Calculated properties

Formula; Space group; Case; expt.; Functional; Remark; Result
Al1 Nb8 O48 Sb7 Ti8; P1; (110) surface; -; r²SCAN; -; specific surface energy 0.9 J m⁻²
scandium gallium sulfide (Sc5GaS4); I4/m; -; -; r2SCAN+rVV10; 92% if the elements aren't told apart; relative area of the most exposed facet family in the Wulff construction 58 %
intermetallic Li5Sn2; R-3m; -; -; r²SCAN; -; magnetization M 0.0 Bohr magnetons per atom
intermetallic Pd3Au2Bi; P-3m1; -; -; r²SCAN; -; ΔE_f -0.2 eV per atom
norbergite-type Fe3BO6; -; -; -; a search for hops corrected in HSE06 (with a learned potential, which alone relaxed some or all structures); here with no correction for the supercell's size; HSE06-calculated migration energy E_m of Cu_i along the easiest route 0.925 eV
NbRe; Cmmm; dilute Cr solute; -; PBEsol; -; "solution energy of Cr relative to its pure element 0.28 eV; enthalpy of dissolution per Cr atom at saturation 0.29 eV; relaxation volume of the Cr solute -2.7 Å3"
Zn7Ni8PdO16; R-3m; -; -; r2SCAN+U; -; volume per atom 10 Å³/atom
calcium nickel silicide (CaNi2Si2); I4/mmm; (102) surface, non-spin-polarized; -; r²SCAN; -; work function Φ 3.5 eV
Sr4PtO6; R-3c; -; -; DD-r2SCANH with spin-orbit coupling; -; excess of the smallest direct bandgap over the fundamental bandgap at the DD-r2SCANH level 0.00 eV
TlNbOBr4; C2; -; -; HSE06; -; calculated energy gap 1.8 eV
C2 Cr3 Ge2 Ti1; P3m1; -; -; r²SCAN; -; volume per atom 12 Å³/atom
lanthanum nickel antimonide (La2NiSb); Pnma; (001) surface; -; r2SCAN+rVV10; -; work function Φ 2.9 eV
Cd1 P4 Si2 Zn1; I-4; -; -; HSE06; -; magnetization M 0.0 Bohr magnetons per atom
cobalt nickel silicide (CoNi7Si8); P-1; (-111) surface, non-spin-polarized; -; r²SCAN; -; work function Φ 4.7 eV
hafnium zirconium nitride (Hf6Zr3N); Cmc21; (110) surface; -; r²SCAN; -; specific surface energy 2.0 J m⁻²
B16 Ca7 Mn1 O48 Zr8; R-3; -; -; r²SCAN; -; volume per atom 11 Å³/atom
RhCuGa2; Cmme; -; -; r²SCAN; -; compression modulus 168 GPa
yttrium cobalt boride (Y2Co7B3); P6/mmm; -; ordered moment = 1.66 μB (for Co, Co 2c site, neutron diffraction), saturation moment per atom = 0.11 μB; r²SCAN; -; "max. atomic moment 1.96 Bohr magnetons; saturation magnetisation μ_0M_s 0.48 T; absolute spin polarisation at the Fermi level 61 %; min(E_non-FM) − E_FM 5 meV per magnetic atom"
Zr2MoIn; P4/mmm; -; -; r²SCAN; -; ΔE_f -0.3 eV per atom
intermetallic FeCo2Ga3; P4/mmm; -; -; r²SCAN; -; compression modulus 155 GPa
Al4 Cd1 S1 Sb4; I-4; -; -; r2SCAN+rVV10; -; "calculated density 4.42 g/cm³; energy above the convex hull of competing phases 78 meV/atom; atomisation energy per atom 3.35 eV per atom"
NaV3O7; C2; (13-1) surface; -; r²SCAN; -; specific surface energy 0.8 J m⁻²
As1 La3 S3; P213; -; -; r²SCAN; -; magnetization M 0.0 Bohr magnetons per atom
lead indium gallium oxide (Pb8In15GaO40); Cm; (100) surface; -; r²SCAN; -; specific surface energy 0.9 J m⁻²
intermetallic Ti4NiAg; P4/mmm; -; -; PBEsol; -; magnetization M 0.0 Bohr magnetons per atom
B1 N1 Ti2; Cmcm; -; -; r2SCAN+rVV10; -; compression modulus 245 GPa
zinc oxide (ZnO); -; -; electronic permittivity = 3.75 (wurtzite); r²SCAN; -; electronic contribution to the dielectric constant from r2SCAN 4.45
Sc2O; R-3m; (0001) surface; -; r2SCAN+rVV10; -; work function Φ 4.0 eV
gallium phosphide (GaP); -; (110) surface; ionisation energy = 6.01 eV ((110) face), electron affinity = 3.45 eV (single crystal, (110) face, cleaved surface, approximate preliminary value, photoemission); r2SCAN+rVV10; -; "depth of the valence band maximum below the vacuum level in semilocal DFT 5.50 eV; semi-local DFT electron affinity (EA) 3.75 eV"
MgInGaS4; I-4; -; -; r²SCAN; -; compression modulus 39 GPa
Ga2 Ge1 Mg1 N4; I-42m; -; -; HSE06; -; calculated direct gap E_g^dir 3.40 eV
Nb3N; Pnma; (101) surface; -; LDA; -; specific surface energy 2.8 J m⁻²